trigonal InMnVF6(11-20) slab [P312], slab thickness = 8.2 Å
functional: HSE06
largest spin moment on one atom: 4.476 μB

Rb2VCl4Br2 [I4/mmm], (100) surface, 10.6 Å film
functional: HSE06
largest spin moment on one atom: 1.007 μB

monoclinic MnAu2Ag6(001) slab [C2/m], slab thickness = 6.0 Å
functional: r2SCAN
largest spin moment on one atom: 4.383 μB

rhombohedral RuTlF6(11-20) slab [R-3m], slab thickness = 15.5 Å
functional: PBEsol
largest spin moment on one atom: 1.705 μB

LiF2H [R-3m], O substituting for F, 1 in 16
functional: r2SCAN
remark: doubtful: two programs disagree under PBEsol
largest spin moment on one atom: 0.736 μB

orthorhombic CoZnSnO4 [Imma]
functional: r²SCAN+rVV10
largest spin moment on one atom: 2.621 μB

orthorhombic CrAl [Pnma]
functional: PBEsol
remark: doubtful
largest spin moment on one atom: 0.538 μB

cubic YFeF6(001) slab [Fm-3m], slab thickness = 8.2 Å
functional: LDA+U
largest spin moment on one atom: 4.295 μB

BaFe2P2O8 [R-3]
functional: LDA+U
largest spin moment on one atom: 3.800 μB
experimental value: ordered moment 5 μB (for Fe, powder neutron diffraction)

cubic TiMnCoGe(110) slab [F-43m], slab thickness = 4.1 Å
functional: PBEsol+SOC
remark: doubtful
largest spin moment on one atom: 2.117 μB
largest orbital moment on one atom, in size: 0.026 μB

monoclinic cobalt pyrovanadate (Co2V2O7) [C2/m], (110) facet, slab thickness = 9.8 Å
functional: HSEsol
largest spin moment on one atom: 2.712 μB

monoclinic NaCu2H2Se2O10 [C2/m]
functional: revPBE0
largest spin moment on one atom: 0.498 μB

trigonal NaSrCuF6 [P312]
functional: r²SCAN+D4
largest spin moment on one atom: 1.243 μB

orthorhombic PtPd2Ni5 [Pmm2]
functional: r²SCAN+rVV10
largest spin moment on one atom: 0.934 μB

triclinic vanadium dioxide (VO2) [P-1]
functional: HSEsol
largest spin moment on one atom: 1.542 μB

Mn2NiO8 [P-3], sheet, 1 layer
functional: LDA
largest spin moment on one atom: 1.248 μB

rhombohedral AgCrTe2(11-20) slab [R-3m], slab thickness = 7.9 Å
functional: r2SCAN
largest spin moment on one atom: 3.499 μB

hexagonal FrCsMn2Br6 [P-6m2]
functional: MS1
remark: not the ground state
largest spin moment on one atom: 4.497 μB

hexagonal potassium hexafluorouranate(IV) (K2UF6) [P-62m]
functional: r2SCAN
largest spin moment on one atom: 1.699 μB

trigonal CsFeMo2O8 [P-3]
functional: PBEsol
remark: not the ground state
largest spin moment on one atom: 3.886 μB

monoclinic Sr2Mn2SnO8(110) slab [C2/m], slab thickness = 10.4 Å
functional: r²SCAN+rVV10
largest spin moment on one atom: 2.606 μB

ruthenium(III) iodide (RuI3), two-dimensional structure
functional: LDA
largest spin moment on one atom: 0.001 μB

orthorhombic dicalcium aluminate (Ca2Al2O5) [Ima2], point defect Mo_{Al} (6-fold site), site fraction 1/8
functional: PBEsol
remark: doubtful: two programs disagree under PBEsol
largest spin moment on one atom: 1.645 μB

Ca3CrN3 [Cmcm], (001) surface, 5.0 Å film
functional: HSE06
largest spin moment on one atom: 0.110 μB